Simulation summary

hybrid DFT (HSE06) run on ε-In2S3 finished: calculated bandgap energy = 1.48 eV; vs expt.: In2S3 (beta, tetragonal, I41/amd): band gap 2.0 eV (single crystal, optical absorption)
GW (G₀W₀@r2SCAN) run on hexagonal BaGa(BO3)F2 in P6_3/m, start: r²SCAN finished: calculated bandgap energy = 8.61 eV
hybrid DFT (HSE06) run on orthorhombic Er2(SO4)3 in Pbcn (remark: 4f levels left out) finished: calculated bandgap energy = 7.79 eV
evGW0 run on double perovskite Sr2MgWO6 in I4/m finished: calculated bandgap energy = 5.44 eV; vs expt.: optical gap 3.6 eV (at room temperature, from the onset of optical absorption)
hybrid DFT (HSE06) run on K2Zn6O7 in P42/mnm finished: calculated bandgap energy = 2.54 eV
hybrid DFT (HSE06) run on rhombohedral Ba3Sr4O7 in R-3m finished: calculated bandgap energy = 4.05 eV
hybrid DFT (HSE06) run on tetragonal Pb3TiO5 in P4/nmm finished: calculated bandgap energy = 2.58 eV
hybrid DFT (HSE06) run on monoclinic ScVTe2O8 in P2_1/c finished: calculated bandgap energy = 3.99 eV
r2SCANh run on MnIn2F6 in P-1 finished: calculated bandgap energy = 3.29 eV
DD-r2SCANH with spin-orbit coupling run on β-SrCN2 finished: calculated bandgap energy = 5.78 eV
hybrid DFT (HSE06) run on tetragonal TiSn2O6 in P4_2/mnm finished: calculated bandgap energy = 3.56 eV
hybrid DFT (HSE06) run on α-cristobalite GaPO4 finished: calculated bandgap energy = 6.59 eV; vs expt.: GaPO4 (P3121): band gap 7.1 eV
hybrid DFT (HSE06) run on MgZn2N2 in P-3m1 finished: calculated bandgap energy = 1.45 eV
DD-r2SCANH with spin-orbit coupling run on BaTe4O9 in C2/c finished: calculated bandgap energy = 5.18 eV
hybrid DFT (HSE06) run on α′-Ga2S3 in Cc finished: calculated bandgap energy = 2.93 eV; vs expt.: band gap 3.4 eV
DFT (r2SCAN) run on tetragonal Zr6Fe16Si7 in I4/mmm finished: calculated bandgap energy = 0.00 eV
hybrid DFT (HSE06) run on kesterite Ag2ZnSiSe4 finished: calculated bandgap energy = 1.98 eV
hybrid DFT (HSE06) run on cubic Cu3VSe4 in P-43m finished: calculated bandgap energy = 1.72 eV
DFT (r2SCAN) run on rhombohedral In2Ti5N3 in R-3m finished: calculated bandgap energy = 0.00 eV
r2SCAN+rVV10 run on orthorhombic Cu2GeTeSe2 in Cmc2_1 finished: calculated bandgap energy = 0.14 eV
G0W0 with spin-orbit coupling run on Li2SnGeS4 in Cm finished: calculated bandgap energy = 3.18 eV
hybrid DFT (HSE06) run on BaZnAsF in P4/nmm finished: calculated bandgap energy = 1.02 eV
hybrid DFT (HSE06) run on tetragonal Ag2MgGeSe4 in I-4 finished: calculated bandgap energy = 1.60 eV
DFT (r2SCAN) run on Ta6Co16Ge7 in Fm-3m finished: calculated bandgap energy = 0.00 eV